{"formula": "lithium aluminium hydride (LiAlH4)", "sg": "#88", "case": "compare: structure", "xc": "PBE", "V_atom (PBE) [Å³ per atom]": 8.94, "energy of formation calculated with the PBE functional [eV atom⁻¹]": -0.137, "lab value": "LiAlH4 (P21/c): volume 11.47 Å³/atom (diffraction), formation enthalpy -116.3 kJ/mol (298.15 K)"}
{"formula": "BiSn2Te2", "sg": "R3m", "case": "compare: mixture", "xc": "PBE", "V_atom (PBE) [Å³ per atom]": 32.45, "energy of formation calculated with the PBE functional [eV atom⁻¹]": -0.081}
{"formula": "Pd2Cu2Zn3Sn", "sg": "#166", "case": "compare: mixture", "xc": "PBE", "V_atom (PBE) [Å³ per atom]": 14.96, "energy of formation calculated with the PBE functional [eV atom⁻¹]": -0.262}
{"formula": "calcium thioaluminate (CaAl2S4)", "sg": "#82", "case": "compare: structure", "xc": "PBE", "V_atom (PBE) [Å³ per atom]": 23.83, "energy of formation calculated with the PBE functional [eV atom⁻¹]": -1.381}
{"formula": "CuGe2P2", "sg": "#141", "case": "compare: mixture", "xc": "PBE", "V_atom (PBE) [Å³ per atom]": 20.01, "energy of formation calculated with the PBE functional [eV atom⁻¹]": -0.050}
{"formula": "DyPd2Bi", "sg": "Fm-3m", "case": "compare: mixture", "xc": "PBE", "remark": "4f levels left out", "V_atom (PBE) [Å³ per atom]": 20.89, "energy of formation calculated with the PBE functional [eV atom⁻¹]": -0.740}
{"formula": "NaPd3H", "sg": "#221", "case": "compare: mixture", "xc": "PBE", "V_atom (PBE) [Å³ per atom]": 13.54, "energy of formation calculated with the PBE functional [eV atom⁻¹]": -0.114}
{"formula": "LaIrP", "sg": "#109", "case": "compare: structure", "xc": "PBE", "V_atom (PBE) [Å³ per atom]": 20.78, "energy of formation calculated with the PBE functional [eV atom⁻¹]": -1.190}
{"formula": "Li6PbSi", "sg": "#123", "case": "compare: mixture", "xc": "PBE", "V_atom (PBE) [Å³ per atom]": 16.54, "energy of formation calculated with the PBE functional [eV atom⁻¹]": -0.271}
{"formula": "ThC4", "sg": "C2/m", "case": "compare: mixture", "xc": "PBE", "V_atom (PBE) [Å³ per atom]": 12.20, "energy of formation calculated with the PBE functional [eV atom⁻¹]": -0.066}
{"formula": "ordered Hf0.25Zr0.75", "sg": "#221", "case": "compare: mixture", "xc": "PBE", "V_atom (PBE) [Å³ per atom]": 23.04, "energy of formation calculated with the PBE functional [eV atom⁻¹]": 0.049}
{"formula": "LuY2BeB5", "sg": "Amm2", "case": "compare: mixture", "xc": "PBE", "V_atom (PBE) [Å³ per atom]": 12.43, "energy of formation calculated with the PBE functional [eV atom⁻¹]": -0.477}
{"formula": "IrSb", "sg": "#194", "case": "compare: mixture", "xc": "PBE", "V_atom (PBE) [Å³ per atom]": 20.01, "energy of formation calculated with the PBE functional [eV atom⁻¹]": -0.163}
{"formula": "LaNiSb", "sg": "#194", "case": "compare: mixture", "xc": "PBE", "V_atom (PBE) [Å³ per atom]": 23.99, "energy of formation calculated with the PBE functional [eV atom⁻¹]": -0.877}
{"formula": "WTcIr2", "sg": "#25", "case": "compare: structure", "xc": "PBE", "V_atom (PBE) [Å³ per atom]": 14.73, "energy of formation calculated with the PBE functional [eV atom⁻¹]": -0.334}
{"formula": "Rh4As", "sg": "#65", "case": "compare: mixture", "xc": "PBE", "V_atom (PBE) [Å³ per atom]": 15.22, "energy of formation calculated with the PBE functional [eV atom⁻¹]": -0.090, "largest atom-resolved magnetic moment from GGA-PBE [μB]": 0.00}
{"formula": "TaNBr", "sg": "#59", "case": "compare: mixture", "xc": "PBE", "V_atom (PBE) [Å³ per atom]": 22.22, "energy of formation calculated with the PBE functional [eV atom⁻¹]": -1.001}
{"formula": "Si8BAs", "sg": "P1", "case": "compare: mixture", "xc": "PBE", "V_atom (PBE) [Å³ per atom]": 18.82, "energy of formation calculated with the PBE functional [eV atom⁻¹]": 0.001}
{"formula": "HfGeSi", "sg": "#63", "case": "compare: mixture", "xc": "PBE", "V_atom (PBE) [Å³ per atom]": 17.28, "energy of formation calculated with the PBE functional [eV atom⁻¹]": -0.514}